Calculated properties

[WC] stishovite (SiO2) (remark: doubtful: it includes the strain energy of another functional's geometry): energy relative to the C2221 phase = 57.28 meV/atom
[LDA] Mn2CoO3 (Immm), -0.8% biaxial strain in the (001) plane: density of electronic states g(E) within roughly 0.2 eV on either side of the Fermi level = 0.602 states/eV per atom, spin polarization P close to the Fermi level = 3.18 %, highest spin moment of any atom = 4.337 Bohr magnetons
[GGA-PBEsol] W2Si3Ge (#38), +1.6% biaxial strain parallel to (001): density of electronic states g(E) within roughly 0.2 eV on either side of the Fermi level = 0.113 states/eV per atom, strain energy = 10.64 meV/atom, average in-plane stress (tensile positive) = 7.580 GPa
[PET-OMat-S+D3(BJ) (machine-learned potential)] ZrSnSe4, nanosheet, biaxial strain ε∥ = +6%: strain energy = 57.17 meV/atom, avg. in-plane σ2D (tension > 0) = 3.155 N/m
[r²SCAN] NaCuS (#129), +3% biaxial strain parallel to (001) (remark: without LO-TO splitting): highest optical phonon frequency at Γ = 265 cm-1
[GFN1-xTB (tight binding)] SnSi3 (#115), +1% biaxial strain parallel to (110): lowest optical phonon frequency at Γ (imaginary shown as negative) = 77.05 cm-1
[rSCAN] GeSi2 (P-3m1), +2.4% uniaxial strain along [1-100]: atomic volume = 21 Å^3/atom
[PBE+D3(BJ)] NaH4BO4 (P21/c), at 1 GPa: mh* (harmonic average over directions) = 6.668 m₀
[GGA-PBE] RuNi (#166), +1.5% biaxial strain parallel to (0001): length of lattice vector a = 2.659 Å, lattice parameter c = 12.51 Å, mass per unit volume = 10.39 g/cm3, average distance from each atom to its closest neighbor = 2.589 Å, shortest center-to-vertex distance in the Ru coordination polyhedron = 2.589 Å, distance from Ru to its farthest first-shell neighbor = 2.659 Å
[GGA-PBE] beta-Lu2Si2O7, +1% biaxial strain parallel to (001): conduction-band effective mass = 0.46 m₀
[PBE+D3] Ga4TeSe2S (#156): heat of formation = -0.6 eV/atom
[PET-OMat-S (machine-learned potential)] CaSrTi2O6 (#38), -3% biaxial strain parallel to (001): atomic volume = 12 Å^3/atom
[GGA-PBE] Ag3Zn3CdSn (#25), +1.6% biaxial strain parallel to (100) (remark: doubtful: the k-mesh, or the interpolation on it, may be too coarse): density of electronic states g(E) within roughly 0.2 eV on either side of the Fermi level = 0.299 states/eV per atom
[PET-MAD-S 1.6 (machine-learned potential)] CuCd2GaS4 (#121), -3.6% equibiaxial strain in (100), other strain components zero (remark: without LO-TO splitting): highest optical phonon frequency at Γ = 363 cm-1
[PBE+U] Bi2FeAlO6 (#12), under an applied pressure of 2 GPa (remark: doubtful: the result may owe much to the strain of another method's geometry): magnetic moment = 0.5 Bohr magnetons per atom
[rev-vdW-DF2] PtPdSe4 (#14), under an applied pressure of 1.5 GPa: length of lattice vector a = 5.888 Å, lattice constant b = 5.964 Å, lattice parameter c = 7.037 Å, mass per unit volume = 8.298 g/cm3, average distance from each atom to its closest neighbor = 2.465 Å, shortest center-to-vertex distance in the Se coordination polyhedron = 2.453 Å
[optB88-vdW] VWC2 (Pmm2), -4.5% biaxial strain in the (001) plane, other dimensions held: density of electronic states g(E) within roughly 0.2 eV on either side of the Fermi level = 0.630 states/eV per atom, average electron speed at the Fermi level = 3.275 10⁵ m/s, strain energy = 115.6 meV/atom, average in-plane stress (tensile positive) = -46.23 GPa
[optB86b-vdW] HfNb2VO8 (#65), -0.8% uniaxial deformation along [001]: magnetic moment = 0.2 Bohr magnetons per atom
[PBE+U] Cd2Fe2O5 (#9): atomic volume = 13 Å^3/atom
[GGA-PBE] Ti2NbN3 (#164): heat of formation = -1.5 eV/atom
[GGA-PBEsol] HfZrO4 (P-4m2): heat of formation = -3.6 eV/atom
[GGA-PBEsol] cubic ZnS, +3.6% shear, axes [001] and [110] (remark: without LO-TO splitting): highest optical phonon frequency at Γ = 282 cm-1 [measured: unstrained ZnS (F-43m): highest zone-centre phonon = 276.9 cm⁻¹ (inelastic neutron scattering at room temperature)]
[GGA-PBEsol] SnSiO4 (#65), -1.6% uniaxial deformation along [100]: calculated direct band gap = 2.216 eV
[GGA-PBE] L21 VCo2Sn: density of electronic states g(E) within roughly 0.2 eV on either side of the Fermi level = 0.915 states/eV per atom, average electron speed at the Fermi level = 1.668 10⁵ m/s, spin polarization P close to the Fermi level = 89.56 %, highest spin moment of any atom = 1.047 Bohr magnetons
[GFN1-xTB (tight binding)] SnSi5 (#38) (remark: without LO-TO splitting): highest optical phonon frequency at Γ = 483 cm-1
[GGA-PBEsol] CdMg4STe4 (#44): heat of formation = -0.8 eV/atom
[LDA] Ga3Al2P5 (Cm), -1% uniaxial strain along [100]: strain energy = 1.003 meV/atom, uniaxial stress (tension positive) = -1.553 GPa
[LDA] wurtzite AlAs (P63mc), on the lattice of GaAs: elastic constant C33 = 157.1 GPa, elastic constant C44 = 33.81 GPa, VRH Poisson's ratio = 0.269, longitudinal sound velocity vl (polycrystalline) = 5.877 km s⁻¹, transverse sound velocity vt of the polycrystalline aggregate = 3.304 km s⁻¹, elastic-constant Debye temperature TD = 389.5 K [measured: unstrained AlAs (F-43m): longitudinal speed of sound = 5.7 km/s (approximate, derived from GaAs/AlAs superlattice line frequencies with elastic model, along growth axis, Raman folded acoustic phonons); unstrained AlAs (sphalerite, F-43m): Debye temperature = 417 K; unstrained AlAs (zincblende, F-43m): Poisson's ratio = 0.3]
[MACE-MPA-0 (machine-learned potential)] LiSnS3 (#99): lowest optical phonon frequency at Γ (imaginary shown as negative) = -90.07 cm-1
[GGA-PBE] half-Heusler ZrCoBi, -0.5% uniaxial deformation along [001]: lowest optical phonon frequency at Γ (imaginary shown as negative) = 170.8 cm-1
[PET-OMat-S (machine-learned potential)] cubic BAs (#216), +1.12% shear, axes [001] and [110]: lowest optical phonon frequency at Γ (imaginary shown as negative) = 682.2 cm-1
[GFN1-xTB (tight binding)] HfGeSi4N8 (#82), -1.5% biaxial strain parallel to (001): atomic volume = 11 Å^3/atom